Simulation summary

| Crystal | Symmetry | System | Theory | Remark | Result | expt. |
|---|---|---|---|---|---|---|
| In4Al2NSb5 | Pm | - | DFT (r2SCAN) | - | formation energy -0.08 eV/atom | - |
| Co4Pt5In | P4/mmm | - | PET-OMat-S (machine-learned potential) | without LO-TO splitting | highest zone-center phonon frequency 230 cm-1 | - |
| cubic C<sub>4</sub>H<sub>12</sub>Br<sub>4</sub>FeAs | F-43m | - | SevenNet-l3i5+D3(BJ) (machine-learned potential) | - | lowest optical phonon at the zone centre (negative if imaginary) -160.6 cm⁻¹ | - |
| rhombohedral Zn<sub>3</sub>N<sub>2</sub> | R-3c | - | DFT-LDA | - | density of states within about 0.2 eV of the Fermi level 0.040 states/eV per atom | - |
| monoclinic AgCd<sub>2</sub>GaSe<sub>4</sub> | Pm | - | DFT-LDA | - | calculated band gap 0.00 eV | AgCd2GaSe4 (Pmn21): band gap = 1.7 eV (293 K, optical absorption edge) |
| Mg2ScPt9 | R-3m | - | DFT (PBEsol) | - | density of states within about 0.4 eV of the Fermi level 0.652 states/eV per atom | - |
| Mg2OS | Pmmn | - | DFT (r2SCAN) | - | volume 13.8 Å³/atom | - |
| orthorhombic LaMn<sub>2</sub>SiN | Cmcm | -0.75% uniaxial strain along [100] | DFT (r2SCAN) | - | longest distance from N to its first shell of neighbours 1.927 Å; mean transverse strain 0.205 % | - |